Calculated properties

La1 Mn4 Si4 Y1 in #65 | HISS | calculated band gap 0.00 eV
Hg2 Mg1 Te4 Zn1 in #115 | PBEsol | elastic stiffness constant C13 35.81 GPa | elastic stiffness constant C33 53.77 GPa | elastic stiffness constant C44 19.62 GPa | ν_VRH 0.343 | v_L (polycrystal) 3.107 km s⁻¹ | polycrystalline transverse sound velocity 1.520 km s⁻¹
Ag1 Al1 Mo3 Ru3 in #25 | WC | density of states within about 0.2 eV of the Fermi energy 0.967 states/eV per atom
Al1 Au2 Mg1 in #225 | RPA@r2SCAN | E_form -0.46 eV per atom
MnPd in P4/mmm, at 12 GPa | HSE06 (remark: not the ground state) | magnetization M 2.33 μ_B/atom
Al2 Co2 Ni1 Ti1 in #38 | r²SCAN | unit-cell edge length a 2.880 Å | b-axis length 4.073 Å | unit cell dimension c 12.25 Å | density 6.434 g/cm^3 | average nearest-neighbor distance 2.473 Å
Ag1 F6 Na1 Zn2 in #123 | HSE06 | volume per atom 13.1 Å³/atom
Ba2 Mn2 O5 in #123 | r2SCAN-L (remark: not the ground state) | magnetization M 0.87 μ_B/atom
Rb2MoBr6 in Fm-3m | r²SCAN | E_form -1.46 eV per atom
Cd1 Mg3 Se1 Te4 Zn1 in #8 | MACE-MPA-0 (machine-learned potential) | E_form -0.77 eV per atom
F6 Pt1 Zn1 in #163 | HSE06 | calculated band gap 4.33 eV
In1 Sb1 in #187 | TPSS | volume per atom 26.8 Å³/atom; vs measured: In1 Sb1 (F-43m): volume = 33.85 Å³/atom (diffraction)
In3PAs2 in P-3m1 | PBEsol+D3 | E_form -0.08 eV per atom
Al1 In1 Mg1 S2 Te2 in #5, keeping the CdAlInS2Te2 lattice | PBEsol+D3(BJ) | hole conductivity effective mass (directional harmonic mean) 0.354 m_e
Mo, (111)-plane biaxial strain: -1.5% | PBEsol | calculated band gap 0.00 eV; vs measured: unstrained Mo (Im-3m): band gap = 0 eV (a metal, no gap)
C2 Hf3 Zr1 in #6, [010] axis strained uniaxially by -1% | r²SCAN | density of states within about 0.2 eV of the Fermi energy 0.535 states/eV per atom | strain energy per atom 1.002 meV atom⁻¹ | applied uniaxial stress (σ > 0 for tension) -2.396 GPa
Bi2 Hf1 O6 Sr1 in #146 | v2-sregTM | conduction-band effective mass 0.99 m_e
O1 Sb2 Ti6 in #12 | SevenNet-0 (machine-learned potential) | minimum optical phonon frequency ω_min at the Γ point (imaginary modes negative) 73.20 cm-1
C1 Cl6 Ga4 O1 in #160 | MS1 (remark: doubtful: it includes the strain energy of another functional's geometry) | E_form -0.78 eV per atom
Ba1 Fe1 La1 O6 Ru1 in #82 | r²SCAN | volume per atom 12.6 Å³/atom
Ge1 Pu3 in #99 | HSE06 | calculated band gap 0.00 eV
Hf4 Ni2 Pd1 Pt1 Si4 in #6 | r²SCAN | conduction-band effective mass 0.83 m_e
TlCrIO6 in C2, spins 120° spiral | HSE06 (remark: doubtful) | calculated band gap 1.50 eV
Y3RuZn3Ge2 in P-62m | PBEsol | density of states within about 0.2 eV of the Fermi energy 0.475 states/eV per atom | G_VRH 51.43 GPa | E_VRH 130.5 GPa | elastic stiffness constant C11 144.7 GPa | elastic stiffness constant C12 46.73 GPa | elastic stiffness constant C13 80.61 GPa